r2SCAN run on ordered Ba0.5Sr1.5MgAs2 (Cm, monoclinic) finished: mean electronic relative permittivity = 7.611, long-wavelength refractive index (mean over directions) = 2.759
PBEsol run on YHf2 (R-3m, rhombohedral) finished: lowest optical phonon at the zone centre (negative if imaginary) = 70.18 cm⁻¹, resistivity from phonons at 300 K (in the basal plane) = 63.98 μΩ cm, resistivity from phonons at 300 K (along c) = 73.59 μΩ cm, electron-phonon coupling constant λ = 0.815, electrons' mean free path at 300 K = 2.060 nm
LDA run on Pb7S5Se2 (R-3m, rhombohedral) (remark: doubtful: the gap is so narrow that the bands may be inverted) finished: mean electron effective mass = 0.12 m_e
MACE-MPA-0 (machine-learned potential) run on TiIrCuGa (F-43m, cubic) finished: lowest optical phonon at the zone centre (negative if imaginary) = 89.20 cm⁻¹
PET-OMAD-S (machine-learned potential) run on RhPt (P4/mmm, tetragonal) finished: formation energy = 0.0 eV/atom
r2SCAN run on CdSiPSb (I212121, orthorhombic) finished: density = 4.776 g/cm³, mean distance to the nearest neighbour = 2.445 Å, lattice constant a = 5.904 Å, lattice constant b = 6.126 Å, lattice constant c = 11.28 Å, mean distance from the Sb site to its 4 nearest neighbours = 2.662 Å
HSE06 run on Ni3InSn2 (P6/mmm, hexagonal), (0001) plane strained biaxially by +3% finished: density of states within about 0.2 eV of the Fermi level = 0.229 states/eV per atom, energy relative to the unstrained cell = 21.34 meV/atom, mean in-plane stress, positive in tension = 6.359 GPa
MACE-MPA-0 (machine-learned potential) run on Nb3Ru (Fm-3m, cubic) finished: lowest optical phonon at the zone centre (negative if imaginary) = 186.6 cm⁻¹
PBEsol run on K2SrIn (P4/mmm) finished: density of states within about 0.2 eV of the Fermi level = 1.147 states/eV per atom, Drude plasma energy (mean over directions) = 3.887 eV, Drude plasma energy (in the basal plane) = 4.032 eV, Drude plasma energy (along c) = 3.577 eV, resistivity times mean free path, ρλ (mean over directions) = 18.98 10⁻¹⁶ Ω m², resistivity times mean free path, ρλ (in the basal plane) = 17.67 10⁻¹⁶ Ω m²
PBEsol run on LaPt2Zn2 (Fmmm) finished: density of states within about 0.4 eV of the Fermi level = 0.462 states/eV per atom
SOGGA run on BeCu2GeSe4 (I-42m, tetragonal) finished: formation energy = -0.3 eV/atom
HSE06 run on ZrRhNiCu (Pmmm), +4.5% uniaxial strain along [001] finished: volume = 14 Å³/atom
PBEsol run on LaZnPO (R-3m, rhombohedral), -4.5% [11-20] uniaxial strain, lateral dimensions fixed (remark: without LO-TO splitting) finished: highest zone-center phonon frequency = 414 cm-1
TM run on Li3SbO4 (P-43n, cubic) finished: formation energy = -1.8 eV/atom
SevenNet-0 (machine-learned potential) run on NiGaO3 (P63/mmc, hexagonal), (11-20) plane strained biaxially by -0.5% finished: energy relative to the unstrained cell = 0.196 meV/atom, mean in-plane stress, positive in tension = -0.491 GPa
PET-OMAD-S (machine-learned potential) run on KRhSe2 (R3m, rhombohedral) (remark: without LO-TO splitting) finished: highest zone-center phonon frequency = 233 cm-1
PBEsol run on Cu3NbSe3Te (R3m, rhombohedral) finished: mean electron effective mass = 1.02 m_e
RPA@r2SCAN run on YZr2N3 (I4/mmm) finished: formation energy = -1.8 eV/atom
HSE06 run on TiNb5 (Cmmm, orthorhombic), external pressure of 7.5 GPa finished: density of states within about 0.2 eV of the Fermi level = 1.068 states/eV per atom
r2SCAN run on CsLiSO4 (F-43m, cubic) (remark: without LO-TO splitting) finished: highest zone-center phonon frequency = 1124 cm-1
LDA run on LuScHfC2 (Imm2, orthorhombic) finished: density of states within about 0.4 eV of the Fermi level = 0.457 states/eV per atom
PET-OMat-S (machine-learned potential) run on tetragonal perovskite SrRuO3 (I4/mcm, tetragonal), (110) plane strained biaxially by +1% finished: lowest optical phonon at the zone centre (negative if imaginary) = -81.40 cm⁻¹
PBEsol run on AuAg (Fd-3m, cubic) finished: phonon-limited resistivity at 300 K = 3 μΩ cm
SevenNet-0+D3(BJ) (machine-learned potential) run on ordered Bi2Se0.5Te2.5 (C2/m, monoclinic) finished: volume = 33 Å³/atom
r2SCAN run on AuSbTe (C2/c, monoclinic) (remark: doubtful: two programs disagree under PBEsol) finished: volume = 28 Å³/atom
r2SCAN run on fluorite CaF2, uniaxial strain ∥ [110]: -2% finished: volume = 13 Å³/atom; vs observed: unstrained CaF2 (Fm-3m): volume = 13.59 Å³/atom (diffraction)
HSE06 run on Mg2SnGeO6 (R3) finished: theoretical smallest direct gap = 5.258 eV
r2SCAN+D3(BJ)-ATM run on Rb2TeCl6 (I4/m, tetragonal) finished: theoretical band gap = 2.8 eV; vs observed: Rb2TeCl6 (Fm-3m): optical gap = 2.38 eV (300 K, diffuse reflectance)
r2SCAN+rVV10 run on Ca2AuN (R3m, rhombohedral) finished: hole mass (harmonic mean over directions) = 3.099 m_e
PBEsol run on CaZn3S4 (Amm2, orthorhombic) finished: formation energy = -1.0 eV/atom
PET-MAD-S 1.6 (machine-learned potential) run on ordered Mg0.2Hg0.2Zn0.6Se (R3m, rhombohedral) finished: lowest optical phonon at the zone centre (negative if imaginary) = 24.03 cm⁻¹, mean lattice thermal conductivity at 300 K = 2.316 W/(m K), lattice thermal conductivity across the c axis at 300 K = 3.167 W/(m K), lattice thermal conductivity along the c axis at 300 K = 0.613 W/(m K), mean lattice thermal conductivity at 300 K with a single isotope of each element = 2.418 W/(m K)
PBEsol run on KLiSe (P4/nmm, tetragonal), external pressure of 1.5 GPa finished: volume = 23 Å³/atom; vs observed: KLiSe (P4/nmm) at ambient pressure: volume = 24.62 Å³/atom (diffraction)